- AlGa2N3 (No. 9), -1.5% strain along the [100] axis, no transverse cell relaxation: PBE0@PBE calculated smallest direct gap 4.546 eV [measured: AlGa2N3 (alloy, P63mc): band gap 4.09 eV (film, photoluminescence peak)]
- Sc2InN3 (No. 164), under +1.2% shear between [0001] and [1-100]: DFT (PBEsol) calculated smallest direct gap 1.010 eV
- wurtzite zinc(II) selenide, under biaxial strain of -1.5% in the (0001) plane: PBE0@PBE calculated smallest direct gap 2.956 eV [measured: unstrained ZnSe (wurtzite, P63mc): band gap 2.83 eV]
- HfSiC2 (No. 160), +1.5% axial strain in the [1-100] direction: GW (G0W0 from PBE) calculated smallest direct gap 1.745 eV
- Ge4SOSeTe (No. 6): HSE06@PBE calculated smallest direct gap 1.009 eV
- Ba3ZrPb2O9 (P-3m1): HSE06 hybrid DFT calculated smallest direct gap 2.315 eV
- InGaSSe, sheet: PBEsol+D3(BJ) calculated smallest direct gap 1.428 eV
- SnBiSbTe4, sheet, uniaxially strained in-plane by +1%, normal to a shortest lattice vector: HSE06@PBE calculated smallest direct gap 1.034 eV
- KAgN2O4 (No. 8): HSE06@PBE calculated smallest direct gap 3.905 eV
- willemite-II Si3N4 (I-43d), +3% uniaxial strain along [001]: GFN1-xTB (tight binding) calculated smallest direct gap 4.728 eV [measured: unstrained Si3N4 (c (cubic), Fd-3m): band gap 4.8 eV]
- cubic lead hafnate: HSE03 calculated smallest direct gap 3.340 eV [measured: PbHfO3 (perovskite, Pbam): band gap 3.4 eV (optical measurement)]
- 15R-zinc(II) sulfide, initial structure: R3m, variant 2: HSE06 hybrid DFT calculated smallest direct gap 3.424 eV [measured: ZnS (cubic, F-43m): band gap 3.68 eV (298 K)]
- Ge2As2Te5 (P-3m1), +1.6% biaxial strain in the (0001) plane: DFT (PBE) calculated smallest direct gap 0.338 eV
- Si3GeSn2 (No. 44): HSE06 hybrid DFT calculated smallest direct gap 1.266 eV
- WMoO4 (No. 8): rev-vdW-DF2 calculated smallest direct gap 1.351 eV
- In3AlP4 (P3m1): DFT-LDA calculated smallest direct gap 1.064 eV [measured: In3AlP4 (alloy, P63mc): band gap 2.05 eV (nanostructure, 300 K, cathodoluminescence)]
- Cu2InGaO4 (P-6m2), +0.75% uniaxial strain along [0001]: PBE0 calculated smallest direct gap 3.375 eV
- cubic perovskite calcium tin oxide, P = 1.5 GPa: GW (G0W0 from PBE) calculated smallest direct gap 4.619 eV
- GeSc2Se2Te2 (I-4m2), +1.6% biaxial strain in the (001) plane: MS2 calculated smallest direct gap 0.669 eV
- Sr2ZnS3 (Pnma), -1.2% biaxial strain in the (001) plane: DFT (PBE) calculated smallest direct gap 2.459 eV
- TaLiS2 (No. 194): WC calculated smallest direct gap 0.732 eV
- GeSe (germanium monoselenide), sheet, using the GeS cell parameters: DFT (PBE) (remark: doubtful: it relaxed to a cell whose proportions differ from the given one's by over 8%) calculated smallest direct gap 1.291 eV
- BaAg2ZrTe4 (No. 35), +2% axial strain in the [100] direction: HSE03 calculated smallest direct gap 1.973 eV
- wurtzite magnesium telluride (No. 186), P = 6 GPa: HSE06 hybrid DFT calculated smallest direct gap 3.788 eV [measured: MgTe (β, wurtzite, P63mc) at ambient pressure: band gap 3.49 eV (direct)]
- In2Al3As5 (No. 160): GW (G0W0 from PBE) calculated smallest direct gap 1.548 eV
- Al8P7As (R3m), +1.5% biaxial strain in the (0001) plane: DFT (PBE) calculated smallest direct gap 2.108 eV
- InGa5P3As3 (No. 8), under biaxial strain of -1.5% in the (001) plane: GW (G0W0 from PBE) calculated smallest direct gap 1.444 eV
- HgAl2Te4 (No. 82), using the HgGa2Te4 cell parameters: HSE06@PBE calculated smallest direct gap 1.943 eV
- Ga2Al3Sb4As (No. 44): MS2 calculated smallest direct gap 0.869 eV
- RbLiMgF4 (No. 123), P = 4 GPa: DFT (PBEsol) calculated smallest direct gap 5.777 eV
- LiCuIBr (No. 160): DFT-LDA calculated smallest direct gap 1.027 eV
- GaBNP (No. 31): WC calculated smallest direct gap 1.523 eV